At the DFT-PBEsol level, XA-type CoFe2Si shows a mean current spin polarization ⟨P⟩ (e-ph scattering only) of 38 %, a maximum current spin polarization in any direction (electron–phonon scattering only) of 38 %, an abs(mean current spin polarization), e–ph scattering only of 38 % and a ρel-ph (T = 300 K, lowest-resistivity direction) of 10.27 μΩ cm.
At the DFT-PBEsol level, Zr3YN4 in Cmmm shows a line resistivity at 8 nm linewidth and 300 K (square cross-section) of 22.3 μΩ cm.
According to r2SCAN+rVV10, AlGa3Sb4 in P-43m has a ρ_calc of 5.24 g/cm³, a formation energy with respect to competing phases of 2 meV atom⁻¹ and a cohesion energy of 3.21 eV atom⁻¹.
According to DFT-r2SCAN, Mg4Bi2O9 in P-3c1 has a max. principal κL (300 K, BTE, r2SCAN) of 9.07 W/(m K).
According to DFT-r2SCAN, InNaSe2 in I-42d has a V/N of 30.3 A^3/atom. In experiments on InNaSe2 (R-3m), the volume is 23.79 Å³/atom (diffraction).
According to r2SCAN+rVV10, a CdBa(010) slab in Cmcm has an electron work function of 2.35 eV.
At the r2SCAN0 level, PrCsP4O12 in P21/c (remark: 4f levels left out) shows a calculated direct gap Eg^dir of 8.75 eV.
According to DFT-r2SCAN, Hf5N2 in R-3m has a √⟨v_F²⟩ of 2.95 10⁵ m/s, a plasma energy along the a direction of 3.52 eV, an intraband plasma frequency for b-axis polarisation of 3.52 eV and a plasma frequency along the c axis of 3.35 eV.